rSCAN run on InCuS2 (space group P3m1, #156), using the YCuS2 cell parameters finished: calculated minimum direct band gap = 0.495 eV; vs measured: unstrained InCuS2 (chalcopyrite, I-42d): band gap 1.5 eV (298 K)
HSE03 run on Ba3P2O2S6 (space group P-3m1, #164) finished: calculated minimum direct band gap = 2.897 eV
DFT-HSE06 run on Sr2Ca2Bi2S (space group I4/mmm), -4.5% uniaxial strain along [001], other dimensions held finished: calculated minimum direct band gap = 1.115 eV, energy difference ΔE with respect to the unstrained lattice = 20.72 meV/atom, σ (uniaxial, tension positive) = -4.648 GPa
DFT-HSE06 run on KIrS2 (space group R3m, #160), under uniaxial strain of +3% in the [0001] direction, other dimensions fixed finished: calculated minimum direct band gap = 2.407 eV, energy difference ΔE with respect to the unstrained lattice = 5.482 meV/atom, σ (uniaxial, tension positive) = 2.840 GPa
DFT-PBEsol run on Rb2NaAgTiSe4 (space group C222, #21) finished: calculated minimum direct band gap = 1.350 eV
DD-r2SCANH run on Cd2SiO4 (space group P-3m1), on the lattice of Zn2SiO4 finished: calculated minimum direct band gap = 5.608 eV
rev-vdW-DF2 run on Sc4InGaN6 (space group C2/m, #12) finished: calculated minimum direct band gap = 1.544 eV
revM06 run on SiP (space group P-3m1, #164), under biaxial strain of +2% in the (0001) plane finished: calculated minimum direct band gap = 3.482 eV; vs measured: unstrained SiP (Cmc21): band gap 1.71 eV